Compound; Symmetry; System; Functional; Remark; Volume [Å^3/atom]; experiment
Sr-Au-Sn compound SrAu₄Sn; F4̄3m; -; AM05; -; 21.1; -
C₉H₉ClO₃; P2₁; at 0.5 gigapascals; r²SCAN+D3(BJ); -; 9.5; C9H9ClO3 (P21) at ambient pressure: volume 10.29 Å³/atom (122 K, diffraction)
Ga₆NP₄As; P3m1; -; GFN1-xTB (tight binding); -; 21.2; -
Ge6SnSSe6; R3m; -; SevenNet-0 (machine-learned potential); -; 25.3; -
Fe-Sn-Pb compound Fe₁₀SnPb; C2/m; -; r²SCAN; -; 13.5; -
HgCdSTe; R3m; (0001)-plane biaxial strain: -2%; SG4; -; 28.9; -
C40 VSi2; P6222; -2% uniaxial strain along [0001]; PBEsol; -; 12.3; unstrained VSi2 (P6422): volume 12.82 Å³/atom (diffraction)
L12 PuAl₃; -; -; SevenNet-l3i5 (machine-learned potential); not the ground state; 18.3; -